How well do first-principles methods describe CoPtO2 delafossite?

Highest zone-center phonon (calculated without LO-TO splitting). Calculations give 696.1 cm⁻¹ with PET-OMat-S (machine-learned potential), 474.4 cm⁻¹ with CHGNet 0.3.0 (machine-learned potential), 730.6 cm⁻¹ with r2SCAN meta-GGA, 638.1 cm⁻¹ with vdW-DF2, 776 cm⁻¹ with HSE06 hybrid DFT, 709.4 cm⁻¹ with PET-OMAD-S (machine-learned potential), 705.9 cm⁻¹ with vdW-DF-C09, 709.2 cm⁻¹ with DFT (PBEsol), 812.6 cm⁻¹ with HISS, 700.5 cm⁻¹ with optB88-vdW, 745 cm⁻¹ with r2SCAN+U and 715.4 cm⁻¹ with PET-MAD-S 1.6 (machine-learned potential). Measurements give 728 cm⁻¹ (delafossite, A1g, highest of Raman-active modes only, Raman scattering).

Band gap. Calculations give 0.00 eV with HSE06 hybrid DFT, 0.00 eV with v2-sregTM, 0.00 eV with TM, 0.00 eV with SOGGA11, 0.00 eV with r2SCAN meta-GGA, 0.00 eV with DFT (PBE), 0.00 eV with SG4, 0.00 eV with vdW-DF-cx, 0.00 eV with DFT (PBEsol), 0.00 eV with r2SCAN+SOC, 0.00 eV with LAK, 0.00 eV with optB88-vdW, 0.00 eV with revPBE and 0.00 eV with DFT-LDA. In the lab it is 0 eV (delafossite 3R, metallic, no gap).

Lattice constant c. Calculations give 17.91 Å with DFT (PBE), 17.8 Å with r2SCAN meta-GGA, 17.73 Å with DFT (PBEsol) and 17.61 Å with DFT-LDA. Measurements give 17.808 Å (delafossite 3R, 300 K, hexagonal setting, x-ray diffraction) and 17.8 Å (delafossite).

Resistivity at 300 K. Calculations give 3.839 μΩ cm with DFT (PBEsol) and 3.538 μΩ cm with r2SCAN meta-GGA. In the lab it is 1.82 μΩ cm (in the basal plane, 295 K, ion-beam-patterned bars), 2.1 μΩ cm (delafossite, single crystal, in the basal plane, 295 K, four-probe a.c. transport) and 1.8 μΩ cm (delafossite 3R, single crystal, in the basal plane, 295 K, electrical transport).

Lattice constant a. Calculations give 2.807 Å with DFT (PBEsol), 2.786 Å with DFT-LDA, 2.853 Å with DFT (PBE) and 2.823 Å with r2SCAN meta-GGA. Experiment gives 2.82 Å (delafossite).